DFT results

* Cd2Sn2As2BiSb (C2): HISS volume per atom 31.5 Å3/atom
* L21 AlCo2Mn, -0.8% biaxial strain in the (001) plane: HSE06 hybrid DFT (remark: doubtful) volume per atom 13.3 Å3/atom
* SrSnSO6 (P312): r2SCAN meta-GGA volume per atom 12.8 Å3/atom
* CdLa2Si (Pmmm): optB88-vdW volume per atom 27.6 Å3/atom
* BaAl (Cmcm): DFT (PBEsol) volume per atom 35.7 Å3/atom
* Al4W2La (I4/mmm): HSE06 hybrid DFT volume per atom 17.9 Å3/atom
* In3Al2P2As3 (R3m): DFT (PBEsol) volume per atom 24.9 Å3/atom
* AlZnAuTi (Pmmm): SG4 volume per atom 15.3 Å3/atom
* CsPbO6I (P312), at 10 GPa: CHGNet 0.3.0 (machine-learned potential) volume per atom 16.3 Å3/atom
* Fe2YGe2 (I4/mmm): DFT (PBEsol) volume per atom 15.5 Å3/atom
* HfAg2I6 (R-3): PET-OMat-S+D3(BJ) (machine-learned potential) volume per atom 33.9 Å3/atom
* AlTl4AgSe8 (P-42m): optPBE-vdW volume per atom 30.5 Å3/atom
* SnSi3 (R-3m), -3% biaxial strain in the (0001) plane: HSE12s volume per atom 22.3 Å3/atom
* Ba2MgN6C6O6 (R-3): r2SCAN meta-GGA volume per atom 11.4 Å3/atom [expt.: volume 11.37 Å³/atom (153 K, diffraction)]
* GaSrB2O6 (R-3), +0.5% biaxial strain in the (0001) plane: HSE06 hybrid DFT volume per atom 11.4 Å3/atom
* SbAsO4 (I4_1/a): SCAN+rVV10 volume per atom 12.0 Å3/atom [expt.: SbAsO4 (P21/m): volume 14.65 Å³/atom (diffraction)]
* PtSrGe3 (Fmm2): SevenNet-l3i5 (machine-learned potential) volume per atom 21.3 Å3/atom
* zinc-blende SiGe, +2.25% uniaxial strain along [110]: r2SCAN meta-GGA volume per atom 21.6 Å3/atom
* PtRu2W (P4/mmm): WC volume per atom 14.3 Å3/atom
* HgNa2SiSe4 (I-42m): r2SCAN meta-GGA volume per atom 28.2 Å3/atom
* Rh2CuAl (Fm-3m): PET-OMat-S (machine-learned potential) volume per atom 13.3 Å3/atom
* ReVSb4 (Cm): AM05 volume per atom 20.7 Å3/atom
* Ti3V3C4Si2 (P3m1): PET-OMAD-S (machine-learned potential) volume per atom 11.0 Å3/atom
* VY4P2Se (P2/m): HSE06 hybrid DFT volume per atom 24.0 Å3/atom
* K2Pt3Se4 (Fmmm): rev-vdW-DF2 volume per atom 26.0 Å3/atom
* GaCuPt2 (Fmmm): PET-OMat-S (machine-learned potential) volume per atom 14.3 Å3/atom
* WZr3C4 (Amm2): r²SCAN+SOC volume per atom 15.4 Å3/atom
* ScNbO4 (Pnc2): SevenNet-0 (machine-learned potential) volume per atom 12.1 Å3/atom
* SnHgCu2STe3 (Cm), at 3 GPa: SG4 volume per atom 25.7 Å3/atom
* P8SeS3 (Cm): r²SCAN+rVV10 volume per atom 20.2 Å3/atom
* L21 SnRu2Hf: DFT (PBEsol) volume per atom 16.2 Å3/atom
* Ca4PBiCl2 (P2/m): SevenNet-0+D3(BJ) (machine-learned potential) volume per atom 27.3 Å3/atom